DFT results

| formula | space group | lab value | functional | mean atomic volume [Å³ per atom] |
|---|---|---|---|---|
| NbPS | Immm, No. 71 | volume = 16.08 Å³/atom (diffraction) | MACE-MPA-0 (machine-learned potential) | 16.3 |